Computed values

Formula, Symmetry, Case, experiment, Functional, Calculated energy band gap [eV]
strontium silver bismuth phosphide SrAg2BiP, I4mm, -, -, PBEsol, 0.00
ordered CsNbI1.5Br1.5, Amm2, +0.5% biaxial strain in the (001) plane, -, HSE06@PBE, 1.44
PbHgSeTe, P4/mmm, at 2 GPa, -, PBE, 0.00
CuIn4GaS8, F-43m, "+2% biaxial strain in the (111) plane, other dimensions held", -, LDA, 0.00
hexagonal boron nitride, -, -, "band gap = 6.08 eV (hexagonal layered, two-photon excitation spectroscopy)", r2SCAN, 4.13
intermetallic W2IrCu, Pmm2, -, -, PW91, 0.00
yttrium lutetium gallium oxide YLuGa2O6, I-42m, -, -, PW91, 3.78
WMo, Imma, started as Imma, -, LDA, 0.00